First-principles data

MACE-MPA-0 (machine-learned potential) predicts that TaNbO4 (space group No. 65) has a bulk modulus of 227 GPa.
In the lab, unstrained CdS (wurtzite, P63mc) shows a bulk modulus of 62 GPa (298 K). Stillinger-Weber (force field) predicts that CdS (space group No. 186) (at the lattice parameters of CdSe) has a bulk modulus of 45 GPa.
As measured, MoB2 (P6/mmm) has a bulk modulus of 317 GPa (powder, synchrotron XRD in a diamond anvil cell to 32.1 GPa). DFT (PBEsol) predicts that MoB2 (space group No. 191) (at the lattice parameters of VB2) has a bulk modulus of 507 GPa.
PET-OMAD-S (machine-learned potential) predicts that W3NbO8 (space group No. 10) has a bulk modulus of 274 GPa.
When TaN (P-6m2) is measured, the bulk modulus is 351 GPa (powder, in situ high-pressure X-ray diffraction). DFT (PBE) predicts that θ-TaN (space group No. 187) has a bulk modulus of 340 GPa.
GFN1-xTB (tight binding) predicts that NbW3S8 (space group P-6m2) has a bulk modulus of 60 GPa.
When ZnSiO3 (high-pressure P21/c clinopyroxene) is measured, the bulk modulus is 68 GPa (K0 of high-pressure phase). MACE-MPA-0 (machine-learned potential) predicts that ZnSiO3 (space group No. 8) (remark: doubtful: it relaxed to a cell whose proportions differ from the given one's by over 8%) has a bulk modulus of 80 GPa.
MACE-MPA-0 (machine-learned potential) gives BeHgZn2S4 (space group P3m1) a bulk modulus of 68 GPa.